Computed values

[MACE-MPA-0 (machine-learned potential)] layered Li₂MnO₃ (C2/m), +0.75% strain applied along the [100] axis (remark: not the ground state): volume = 9 Å3/atom [experimental value: unstrained Li2MnO3 (C2/m): volume = 8.32 Å³/atom (diffraction)]
[GGA-PBE] CdZn₅O₆ (P3m1), at 8 GPa: volume = 12 Å3/atom
[GGA-PBEsol] In₇AlAs₈ (Pmm2): volume = 28 Å3/atom
[BLYP] InCuH₂O₂ (P4̄m2), at 6 GPa: volume = 11 Å3/atom
[GGA-PBE] Na3Bi (Fm-3m): volume = 28 Å3/atom
[MACE-MPA-0+D3(BJ) (machine-learned potential)] tricadmium silicate (P4/nmm), ε_biax = +1% in the (001) plane: volume = 13 Å3/atom
[SevenNet-0+D3(BJ) (machine-learned potential)] BaSr2MgSn2O8 (P-3m1): volume = 16 Å3/atom
[PET-OMat-S (machine-learned potential)] tantala (Pmmn), -0.75% strain applied along the [001] axis: volume = 14 Å3/atom [experimental value: unstrained Ta2O5 (Pmmm): volume = 12.73 Å³/atom (diffraction)]
[PET-MAD-S 1.6 (machine-learned potential)] Ta3Ti2V2C7 (R-3m), +1.5% biaxial strain in the (11-20) plane: volume = 10 Å3/atom
[PBE+U] Zn₂V₂Nb₂O₉ (P3̄c1): volume = 12 Å3/atom
[GFN1-xTB (tight binding)] B₄NP₂As (Amm2): volume = 11 Å3/atom
[GGA-PBEsol] Ge₂Si (Imm2), at 4 GPa: volume = 21 Å3/atom